Computed values

Calculations on the aluminum indium nitride AlIn2N3 (Imm2) with DD-RSH-CAM yield a theoretical smallest direct gap of 1.614 eV. With r2SCAN+D4, we obtain for kawazulite (Bi2Te2Se) a theoretical smallest direct gap of 0.588 eV. As measured, it has a band gap of 0.3 eV (kawazulite, rhombohedral tetradymite-type, single crystal, 295 K, infrared reflectance with Kramers-Kronig analysis). Calculations on Hg2Cd4SeTe5 (P3m1) with SCAN (remark: doubtful: the gap is so narrow that the bands may be crossed or inverted) yield a theoretical smallest direct gap of 0.090 eV. With r2SCAN, we obtain for Sn3SSe5 (P3m1) (at 2 GPa) a theoretical smallest direct gap of 1.176 eV. Experimentally, Sn3SSe5 (alloy, P-3m1) at ambient pressure has an optical gap of 1.41 eV (300 K, piezoreflectance).